LiMnAl2 (P4/mmm) by DFT (r2SCAN) → calculated electronic band gap 0.0 eV
orthorhombic Hg2Te (Imm2, orthorhombic) by r2SCAN+rVV10 → calculated electronic band gap 0.0 eV
triclinic LiLa2V3O6(CO3)2 (P-1, triclinic) by DFT (r2SCAN) → calculated electronic band gap 0.2 eV
monoclinic BiCuTiO4 (Cc, monoclinic) by r2SCAN+rVV10 → V/N 13 A^3/atom
orthorhombic triiron tetrasulfide (Fe3S4) (Aem2, orthorhombic) by r2SCAN+rVV10 → net spin moment 0.0 Bohr magnetons per atom; vs measured: Fe3S4 (Fd-3m): saturation moment per atom = 0.4843 μB (powder, 10 K, magnetometry)
rhombohedral TiCoNi2Sb4 (R-3m, rhombohedral) by r2SCAN+rVV10 → formation energy from the elements -0.3 eV per atom
triclinic HgWI6 (P-1, triclinic) by r2SCAN+rVV10 → formation energy from the elements -0.2 eV per atom
PbTiO4 (Pbca) by r2SCAN+rVV10 → calculated smallest direct gap 1.09 eV
monoclinic BeCN2 (Pc, monoclinic) by DFT (r2SCAN) → shear modulus μ 72 GPa, Young's modulus 176 GPa
monoclinic MoAgSi2 (P21/m, monoclinic) by DFT (r2SCAN) → formation energy from the elements -0.1 eV per atom
orthorhombic NiGa2ZrN4 (Pmn21, orthorhombic) by DFT (r2SCAN) → calculated smallest direct gap 1.25 eV
tetragonal Li3MgMn4SiAs3 (P4mm, tetragonal) by DFT (r2SCAN) → mass density 4.16 g/cm³, crystal binding energy relative to isolated atoms 3.28 eV per atom, total DOS at the Fermi energy 0.065 per eV per atom
orthorhombic BiGaO2(CO3) (P212121, orthorhombic) by r2SCAN+rVV10 → V/N 13 A^3/atom
orthorhombic SrRhAl (Pnma, orthorhombic) by DFT (r2SCAN) → formation energy from the elements -0.6 eV per atom
cubic Cr3AlC (Pm-3m, cubic) by DFT (r2SCAN) → shear modulus μ 138 GPa, Young's modulus 321 GPa
orthorhombic La2Yb2Te5 (Pnma, orthorhombic) by r2SCAN+rVV10 (remark: the magnetic order is undecided) → net spin moment 0.0 Bohr magnetons per atom